DFT results

HSE gives ScGe$_{2}$SbTe$_{5}$ (P3m1) (-1.2% equibiaxial strain in (0001)) a calculated smallest direct gap of 0.664 eV.

HSE06@PBE predicts that Ba$_{2}$SI$_{2}$ (Ibam) (uniaxial strain ∥ [010]: +1.5%) has a calculated smallest direct gap of 3.639 eV.

GLLB-SC gives ordered Ba$_{0.5}$Sr$_{0.5}$HfO$_{3}$ (P4/mmm) (+1.5% shear deformation between [110] and [001]) a calculated smallest direct gap of 6.798 eV.

GW (G0W0 from PBE) gives CsBr (Pm-3m) (on the lattice of TlBr) a calculated smallest direct gap of 6.736 eV. In experiments on unstrained CsBr (CsCl type, Pm-3m), the band gap is 7.3 eV (mostly low-temperature values).

GW (G0W0 from PBE) predicts that ordered In$_{0.5}$Ga$_{1.5}$O$_{3}$ (R3) has a calculated smallest direct gap of 3.918 eV. As measured, In0.5Ga1.5O3 (alloy, monoclinic beta-Ga2O3 type (dominant), C2/m) has a band gap of 4.55 eV (film).

r²SCAN gives CuGaW$_{2}$O$_{8}$ (P2) (-3.6% strain along the [001] axis, no transverse cell relaxation) a calculated smallest direct gap of 0.826 eV.

GW (G0W0 from LDA) predicts that cubic perovskite calcium titanate has a calculated smallest direct gap of 3.888 eV. Measurements on CaTiO3 (orthorhombic perovskite, Pnma) find a smallest direct gap of 3.5 eV (Gamma-Gamma, approximate).

PBE0@PBE gives zinc blende boron antimonide a calculated smallest direct gap of 4.176 eV.

HSE06@PBE predicts that In2GaAlO6 (Cm) has a calculated smallest direct gap of 3.192 eV.

B3LYP gives BiVO4 (P4/nbm) (+2.4% uniaxial strain along [100]) a calculated smallest direct gap of 2.669 eV.

rev-vdW-DF2 gives ordered Sn$_{0.25}$Ge$_{0.75}$S (Pm) a calculated smallest direct gap of 1.192 eV. Experiment gives Sn0.25Ge0.75S (Pnma) a smallest direct gap of 1.43 eV (nanostructure, diffuse reflectance).

HSE gives ordered Ge$_{0.25}$Si$_{0.75}$ (Pmm2) (at 4 GPa) a calculated smallest direct gap of 1.139 eV.